DFT results

BaCdPF (#129) | DFT-HSE06 | calculated smallest direct band-gap energy E_g,dir 1.86 eV
LiGe₂N₃ (#36) | DFT-HSE06 | calculated smallest direct band-gap energy E_g,dir 4.41 eV | calculated band gap in the presence of spin-orbit coupling 4.41 eV; vs measured: optical gap 3.9 eV (at room temperature, by diffuse reflectance, on a powder), band gap 4.16 eV
KSrP (Pnma) | DFT-HSE06 | calculated smallest direct band-gap energy E_g,dir 2.21 eV | calculated band gap in the presence of spin-orbit coupling 2.21 eV
fergusonite YNbO₄ (#15) | DFT-HSE06 | calculated smallest direct band-gap energy E_g,dir 5.37 eV | calculated band gap in the presence of spin-orbit coupling 5.23 eV; vs measured: optical gap 4.4 eV (luminescence excitation spectrum), band gap 4.1 eV (powder, absorption edge and luminescence excitation)
lithium zinc tin telluride Li₂ZnSnTe₄ (#121) | DFT-HSE06 | calculated smallest direct band-gap energy E_g,dir 1.39 eV
rubidium sodium sulfide RbNaS (#129) | DFT-HSE06 | calculated smallest direct band-gap energy E_g,dir 3.45 eV | calculated band gap in the presence of spin-orbit coupling 3.34 eV
Ca3PbBr8 (P63mc) | HSEsol | calculated smallest direct band-gap energy E_g,dir 4.93 eV | density 3.82 g/cm^3 | energy above the convex hull of competing phases 9 meV/atom
Ba3CaNb2O9 (P-3m1) | DFT-HSE06 | calculated smallest direct band-gap energy E_g,dir 4.43 eV | calculated band gap in the presence of spin-orbit coupling 4.29 eV
ScAsO₃ (#160) | DFT-HSE06 | calculated smallest direct band-gap energy E_g,dir 5.79 eV | calculated band gap in the presence of spin-orbit coupling 5.65 eV
RuTaO4 (I41md) | r²SCANh | calculated smallest direct band-gap energy E_g,dir 1.55 eV | density 8.56 g/cm^3 | energy above the convex hull of competing phases 7 meV/atom
AgAlSeS (Cc) | DFT-HSE06 | calculated smallest direct band-gap energy E_g,dir 2.72 eV | calculated band gap in the presence of spin-orbit coupling 2.70 eV
perovskite CaTiO₃ (#62) | HSEsol | calculated smallest direct band-gap energy E_g,dir 3.96 eV | density 4.17 g/cm^3 | energy above the convex hull of competing phases -31 meV/atom; vs measured: smallest direct gap 3.5 eV (orthorhombic perovskite, Gamma-Gamma, approximate), density 4.1 g/cm³ (orthorhombic phase II, 298 K)
ZnSnAsP (#24) | DFT-HSE06 | calculated smallest direct band-gap energy E_g,dir 1.14 eV | calculated band gap in the presence of spin-orbit coupling 1.07 eV
CaAsS₃ (#12) | DFT-HSE06 | calculated smallest direct band-gap energy E_g,dir 3.10 eV | calculated band gap in the presence of spin-orbit coupling 3.05 eV
Mg2Pb2As3P (C2) | DFT-HSE06 | calculated smallest direct band-gap energy E_g,dir 0.60 eV
Ho₂Ge₂O₇ pyrochlore | DFT-HSE06 (remark: 4f levels left out) | calculated smallest direct band-gap energy E_g,dir 5.38 eV | calculated band gap in the presence of spin-orbit coupling 5.26 eV
ZnBeSi2N4 (Pc) | DFT-HSE06 | calculated smallest direct band-gap energy E_g,dir 6.13 eV
Cu2Hg3S4 (C2/c) | DFT-HSE06 | calculated smallest direct band-gap energy E_g,dir 0.74 eV | calculated band gap in the presence of spin-orbit coupling 0.76 eV
calcium hafnium oxide Ca₂Hf₇O₁₆ (#148) | DFT-HSE06 | calculated smallest direct band-gap energy E_g,dir 6.01 eV
inverse spinel NiAl₂O₄ (#74) | DFT-HSE06 | calculated smallest direct band-gap energy E_g,dir 5.08 eV | density 4.53 g/cm^3 | energy above the convex hull of competing phases 19 meV/atom; vs measured: NiAl2O4 (spinel, Fd-3m): density 4.45 g/cm³
copper aluminum tin sulfide CuAlSnS₄ (#91) | DFT-HSE06 | calculated smallest direct band-gap energy E_g,dir 1.83 eV | calculated band gap in the presence of spin-orbit coupling 1.76 eV
holmium telluride Ho₂Te₃ (#70) | DFT-HSE06 (remark: 4f levels left out) | calculated smallest direct band-gap energy E_g,dir 1.09 eV | calculated band gap in the presence of spin-orbit coupling 0.78 eV
VS₂I₂ (#2) | DFT-HSE06 | calculated smallest direct band-gap energy E_g,dir 1.99 eV
thallium tantalum selenide Tl₃TaSe₄ (#217) | DFT-HSE06 | calculated smallest direct band-gap energy E_g,dir 2.78 eV
Ag₂GeSeS₂ (#36) | HSE06+D3 | calculated smallest direct band-gap energy E_g,dir 1.59 eV | calculated band gap in the presence of spin-orbit coupling 1.58 eV | density 5.27 g/cm^3 | energy above the convex hull of competing phases 17 meV/atom
La3Si6N11 (P4bm) | DFT-HSE06 | calculated smallest direct band-gap energy E_g,dir 4.28 eV | calculated band gap in the presence of spin-orbit coupling 4.28 eV
Cu₂GeSeS₂ (#9) | DFT-HSE06 | calculated smallest direct band-gap energy E_g,dir 1.05 eV | calculated band gap in the presence of spin-orbit coupling 1.05 eV
Ba4Pt3O9 (P1) | DFT-HSE06 | calculated smallest direct band-gap energy E_g,dir 3.51 eV
3R-LaCuO₂ | DFT-HSE06 | calculated smallest direct band-gap energy E_g,dir 3.94 eV | calculated band gap in the presence of spin-orbit coupling 3.86 eV
bismuth indium sulfide BiInS (#12) | DFT-HSE06 | calculated smallest direct band-gap energy E_g,dir 0.96 eV | calculated band gap in the presence of spin-orbit coupling 0.40 eV
Nowotny–Juza LiZnN | DFT-HSE06 | calculated smallest direct band-gap energy E_g,dir 1.90 eV; vs measured: band gap 1.91 eV (at an unstated temperature)
Zn₂P₂S₆ (#148) | DFT-HSE06 | calculated smallest direct band-gap energy E_g,dir 3.60 eV